Computed values

We ran HSE06 on the (010) surface of Ti2W (P21/m) (8.9 Å film) and found that its theoretical E_gap is 0.00 eV.
We ran PBEsol on a (001) slab of ZnLa2Ca (Immm) (film thickness 12.3 Å) and found that its theoretical E_gap is 0.00 eV.
When Ti2HfC (Cmmm) is calculated with PBEsol, the theoretical E_gap is 0.00 eV.
When Nb3Hf3B4 (Amm2) is calculated with HSE06, the theoretical E_gap is 0.00 eV.
When ordered In0.2Ga0.6Al0.2P0.6As0.4 (C222) is calculated with M06-2X, the theoretical E_gap is 4.13 eV.
When InHf2 (P2_1/m) is calculated with HSEsol, the theoretical E_gap is 0.00 eV.
We ran HISS on a (110) slab of AlZnMg3 (C2/m) (film thickness 16.7 Å) and found that its theoretical E_gap is 0.00 eV.
We ran PBEsol on a (001) slab of wolframite-type WMgO4 (P2/c) (film thickness 9.9 Å) and found that its theoretical E_gap is 3.17 eV. Experimentally, bulk WMgO4 (wolframite, monoclinic, P2/c) has a band gap of 4.06 eV.